Computed values

1. CsPb4LaF12 [C2]: DFT (r2SCAN) atomic volume 18.1 A^3/atom
2. ZrNBr [Pmmn]: rev-vdW-DF2 atomic volume 21.6 A^3/atom [lab value: volume 21.37 Å³/atom (diffraction)]
3. FrGaF4 [I41/a]: DFT (r2SCAN) atomic volume 21.5 A^3/atom
4. Gd2BiO4Cl [P4mm]: BEEF-vdW atomic volume 18.0 A^3/atom
5. MgPt2 [I4/mcm]: DFT (PBE) atomic volume 16.2 A^3/atom
6. LaPtSi3 [I4mm]: DFT (r2SCAN) atomic volume 18.4 A^3/atom
7. Pb2HgF6 [Immm]: DFT (r2SCAN) atomic volume 16.2 A^3/atom
8. TiSnF6 [R-3]: r2SCAN+rVV10 atomic volume 14.7 A^3/atom
9. RbAl(SeO4)2 [P-3]: DFT (r2SCAN) atomic volume 14.9 A^3/atom
10. Mg2PtSi [P6_3/mmc]: DFT (r2SCAN) atomic volume 16.9 A^3/atom [lab value: volume 16.73 Å³/atom (diffraction)]
11. K2CdO2 [Pbcn]: DFT (r2SCAN) atomic volume 19.1 A^3/atom [lab value: volume 19.20 Å³/atom (diffraction)]
12. Y3Te4F [C2/m]: r2SCAN+rVV10 atomic volume 33.7 A^3/atom
13. Ca3Sb2 [Pnma]: r2SCAN+rVV10 atomic volume 32.1 A^3/atom
14. Pr2MgNi2 [P4/mbm]: DFT (r2SCAN) atomic volume 22.1 A^3/atom
15. HfSiS [P4/nmm]: DFT (r2SCAN) atomic volume 16.6 A^3/atom [lab value: volume 16.52 Å³/atom (diffraction)]
16. BaTa2O3(AsO4)2 [R-3c]: DFT (PBEsol) atomic volume 14.6 A^3/atom